Calculated properties

* Li2InGaSe4 (space group I-4): DFT (r2SCAN) cell length a 5.930 angstrom, lattice parameter c 11.29 angstrom, crystal density 4.301 g/cc, average nearest-neighbour interatomic distance 2.472 angstrom, minimum distance from In to its nearest neighbors 2.598 angstrom, distance from indium to the furthest atom in its first coordination sphere 2.598 angstrom
* CdHgVO4 (space group Cm): optB88-vdW (remark: doubtful: it includes the strain energy of another functional's geometry) ΔH_f -1.5 eV atom⁻¹
* Sr2SeH2 (space group I4/mmm): DFT-LDA (remark: doubtful) harmonic mean of the directional hole effective masses 0.888 m_e
* NiAuIn (space group Imma): r2SCAN+rVV10 ΔH_f -0.1 eV atom⁻¹
* CuBTeSe (space group Cc): DFT (r2SCAN) bulk modulus K 85 GPa
* BaZn2AgSi (space group I4mm), with the lattice vectors of BaMg2AgSi: DFT (PBEsol) density of states within about 0.2 eV of the Fermi energy 0.424 states/eV per atom, ħω_p (directional average) 4.563 eV, in-plane Drude plasma frequency 4.527 eV, free-carrier plasma energy in the c direction 4.635 eV, (ρλ)_avg over directions 16.39 10⁻¹⁶ Ω m², in-plane ρλ product 15.52 10⁻¹⁶ Ω m²
* MoTaSnSe6 (space group P3m1): DFT-LDA density of states within about 0.2 eV of the Fermi energy 0.366 states/eV per atom
* magnesium gallium selenide (space group Fd-3m): DFT (PBEsol) (remark: doubtful) static ε_r 17
* ZrTa2W3 (space group P2/m): DFT (r2SCAN) ΔH_f 0.1 eV atom⁻¹
* Sc2SeS (space group R3m): MS-PBEl density of states within about 0.2 eV of the Fermi energy 0.191 states/eV per atom, Fermi-surface average of v_F 2.797 10⁵ m/s
* BaSr2NiO4 (space group C2/c), pressurized to 7.5 GPa: DFT (r2SCAN) calculated electronic band gap 1.1 eV
* GaAl3N3P (space group Cm), biaxially strained by +1.5% in the (010) plane: HISS mean atomic volume 13 A^3/atom
* GaAl2P2N (space group Imm2): HSEsol calculated electronic band gap 1.6 eV
* MgZnGeS4 (space group I-4), ε_[110] = +2.4%, uniaxial: optB88-vdW strain energy per atom 2.081 meV/atom, uniaxial stress (+ tensile, − compressive) 1.398 GPa
* TiPdIrAu (space group I-4m2): SevenNet-0 (machine-learned potential) ΔH_f -0.5 eV atom⁻¹
* WO2Cl2 (space group Pmc21): M08-SO calculated minimum direct band gap 6.038 eV; vs measured: WO2Cl2 (Cc): band gap = 2.8 eV (UV-vis diffuse reflectance)
* SrAu2Al3 (space group P6/mmm): hybrid DFT (HSE06) mean atomic volume 20 A^3/atom
* titanium(II) sulfide (space group P-6m2): vdW-DF2 density of states within about 0.2 eV of the Fermi energy 0.265 states/eV per atom, Fermi-surface average of v_F 1.955 10⁵ m/s
* Au2Al2Se3Te (space group C2), pressurized to 6 GPa: DFT (r2SCAN) cell length a 11.32 angstrom, b-axis length 6.152 angstrom, lattice parameter c 5.860 angstrom, crystal density 7.514 g/cc, average nearest-neighbour interatomic distance 2.427 angstrom, minimum distance from Se to its nearest neighbors 2.374 angstrom
* HfSn3O8 (space group I-42m): G0W0+BSE RI at 589 nm (incl. excitons) 2.223
* Sr4Ti3O10 (space group I4/mmm), -1% biaxial strain in the (001) plane: DFT (r2SCAN) calculated electronic band gap 2.3 eV; vs measured: Sr4Ti3O10 (I4/mmm): band gap = 3.39 eV (film, 49.3 nm, in the basal plane, ellipsometry and reflectivity)
* CsGeFBr2 (space group P21/m): DFT (PBEsol) harmonic mean of the directional hole effective masses 1.015 m_e
* Cr4NiGaS8 (space group F-43m): DFT (r2SCAN) magnetic moment per atom 0.9 μ_B/atom
* WTeSe4 (space group P2/m): r2SCAN+SOC density of states within about 0.4 eV of the Fermi energy 0.440 states/eV per atom
* In3Al5P6Sb2 (space group R3m): DFT (r2SCAN) lowest optical phonon frequency at Γ (imaginary shown as negative) 27.06 cm^-1
* Be2Hg4TeSe5 (space group Cm): DFT-LDA (remark: doubtful: the gap is so narrow that the bands may be crossed or inverted) calculated electronic band gap 0.1 eV
* strontium zinc oxide (space group Pnma): hybrid DFT (HSE06) calculated electronic band gap 3.9 eV; vs measured: SrZnO2 (Pnma): band gap = 3.95 eV (nanostructure, optical absorption edge)
* HgLaScCd (space group F-43m): PET-OMat-S (machine-learned potential) ΔH_f -0.3 eV atom⁻¹
* cubic titanium(IV) sulfide (space group Fd-3m): DFT (r2SCAN) bulk modulus K 54 GPa; vs measured: TiS2 (P-3m1): bulk modulus = 45.9 GPa
* TiOsIn2 (space group F-43m): BEEF-vdW (remark: without LO-TO splitting) highest phonon wavenumber at q = 0 (without LO–TO splitting) 195 cm^-1
* Ti2InZn (space group P4/mmm): WC density of states within about 0.2 eV of the Fermi energy 1.063 states/eV per atom, Fermi-surface average of v_F 2.393 10⁵ m/s
* RbKLi2Te2 (space group P4mm): GAM calculated minimum direct band gap 2.007 eV